Compound & Symmetry & System & expt. & Functional & Remark & Result \\
\hline
MoWTi2Si2Ge6 & #5 & - & - & PET-OMAD-S (machine-learned potential) & - & compression modulus 152 GPa \\
InAl2 & R-3m & - & - & DFT (r2SCAN) & - & mass density 4.040 g cm⁻³; lattice constant a 4.292 angstrom; lattice constant c 13.04 angstrom; average Al-site bond length (7 nearest neighbors) 2.839 angstrom \\
BaInGeH & #156 & - & - & DFT (r2SCAN) & - & atomic volume 23.9 Å^3/atom \\
B2 zirconium cobalt & - & - & - & hybrid DFT (HSE06) & not the ground state & density of states N(E) averaged over approximately EF ± 0.2 eV 0.352 states/eV per atom; spin polarization P close to the Fermi level 42.94 %; highest spin moment of any atom 1.768 μ_B \\
Nb2Mn3Sn & #166 & in the unit cell of Nb2Mn3Ge & - & r²SCAN+rVV10 & - & density of states N(E) averaged over approximately EF ± 0.2 eV 0.828 states/eV per atom; spin polarization P close to the Fermi level -3.59 %; highest spin moment of any atom 1.963 μ_B \\
Sr2H4SeS3 & #8 & - & - & rVV10 & doubtful & electron effective mass m* 0.60 m_0 \\
Y2AgP2O & C2/m & - & - & DFT (r2SCAN) & - & ΔEf -1.84 eV per atom \\
NbIrZn & #63 & - & - & MACE-MPA-0 (machine-learned potential) & - & lowest Γ-point phonon frequency excluding acoustic modes (imaginary reported as negative) 64.90 cm^-1 \\
Pt5Zn & #65 & - & - & BLYP & - & ΔEf -0.26 eV per atom \\
niobium monoselenide & #194 & in the unit cell of NbS & - & HISS & - & calculated energy band gap 0.00 eV \\
Zr3IrCuNiAl3 & #174 & - & - & DFT (PBEsol) & - & ΔEf -0.70 eV per atom \\
CsLiCdSe2 & I-4m2 & on the lattice of CsLiCdS2 & - & RS-DDH & - & calculated energy band gap 3.12 eV \\
TiSnO4 & #119 & - & - & hybrid DFT (HSE06) & - & calculated energy band gap 3.93 eV \\
Mg3ZnAl3Ge2 & #189 & - & - & DFT (r2SCAN) & - & ΔEf -0.12 eV per atom \\
wurtzite cadmium sulfide & - & - & volume 25.12 Å³/atom (diffraction) & HISS+SOC & - & atomic volume 25.0 Å^3/atom \\
LaScGa2 & #123 & - & - & DFT (r2SCAN) & - & density of states N(E) averaged over approximately EF ± 0.2 eV 0.560 states/eV per atom; ⟨vF⟩ 4.108 10⁵ m/s \\
LuCuGa & #194 & - & - & hybrid DFT (HSE06) & - & calculated energy band gap 0.00 eV \\
BaCaZnBi2 & #36 & +0.5% (001) biaxial strain & - & r²SCAN+D3(BJ)-ATM+SOC & - & calculated energy band gap 0.00 eV \\
MgPt4PdSb & P4/mmm & - & - & HSE12+SOC & - & density of states N(E) averaged over approximately EF ± 0.2 eV 0.274 states/eV per atom \\
NaLi2Fe3O6 & #12 & - & - & DFT (r2SCAN) & doubtful: the cell and its end members may not have kept one structure & mixing enthalpy with respect to R-3m NaFeO2 and R-3m LiFeO2 18.98 meV/atom \\
CoPtSi & #216 & - & - & DFT (r2SCAN) & - & C44 63.84 GPa; ν_VRH 0.333; longitudinal wave speed cL in a polycrystal 5.379 km/s; transverse elastic wave velocity in the polycrystal 2.690 km/s; Debye temperature ΘD from the average sound velocity 376.3 K \\
In4PBiSb2 & Amm2 & - & - & hybrid DFT (HSE06) & - & lowest Γ-point phonon frequency excluding acoustic modes (imaginary reported as negative) 23.12 cm^-1 \\
CsSnO6I & P312 & - & - & HSE06+BSE & - & EB of the lowest-lying direct exciton 1.671 eV; n(589 nm) with excitonic effects 1.811 \\
CsZn4BiAs2 & #123 & uniaxial strain ∥ [001]: +2% & - & hybrid DFT (HSE06) & - & atomic volume 26.3 Å^3/atom \\